Simulation summary

- perovskite ZnKF3 in Pm-3m, P = 6 GPa: PBE0@PBE theoretical minimum vertical band gap 9.250 eV
- zinc-blende AlP in F-43m, +2.4% shear strain between [110] and [001]: WC theoretical minimum vertical band gap 3.004 eV; vs expt.: unstrained AlP (zincblende, F-43m): smallest direct gap = 3.62 eV (298 K)
- Al2AsSb in P-4m2, -1% biaxial strain in the (001) plane: rSCAN theoretical minimum vertical band gap 1.035 eV
- cadmium thiogallate (Ga2CdS4): BLYP+D3(BJ) theoretical minimum vertical band gap 2.417 eV; vs expt.: smallest direct gap = 3.25 eV (thiogallate, 300 K, forbidden transition, optical)
- antifluorite Na2S, P = 1.5 GPa: mBJ theoretical minimum vertical band gap 5.193 eV
- SiO2 in I4_1/amd: GW (G0W0 from PBE) theoretical minimum vertical band gap 9.791 eV; vs expt.: SiO2 (P42/mnm): optical gap = 8.75 eV (single crystal, 290 K, optical absorption threshold)
- Rb2Te in Fm-3m, at the lattice parameters of Rb2Se: hybrid DFT (HSE06) theoretical minimum vertical band gap 3.424 eV
- alpha-CaF2, (001) in-plane biaxial strain of +4.5%, no out-of-plane cell relaxation: PBE+D3(BJ) theoretical minimum vertical band gap 6.909 eV; vs expt.: unstrained CaF2 (fluorite, Fm-3m): smallest direct gap = 11.7 eV (single crystal, Γ15-Γ1 interband transition, above exciton peak, reflection spectra)
- diamond (C), +1.6% (001) biaxial strain: RPBE theoretical minimum vertical band gap 5.138 eV; vs expt.: unstrained C (diamond, Fd-3m): smallest direct gap = 7.3 eV
- 3C-SiC in F-43m, at 10 GPa: GW (G0W0 from PBE) theoretical minimum vertical band gap 5.687 eV; vs expt.: SiC (3C, F-43m) at ambient pressure: smallest direct gap = 6.0 eV (298 K)
- 3R-WSe2 in R3m: GFN1-xTB (tight binding) (remark: doubtful: it relaxed to a cell whose proportions differ from the given one's by over 8%) theoretical minimum vertical band gap 2.026 eV; vs expt.: WSe2 (2H, P63/mmc): smallest direct gap = 1.71 eV (77 K, A exciton transition energy, exciton binding not added)
- BAlP2 in P-4m2: GLLB-SC theoretical minimum vertical band gap 1.341 eV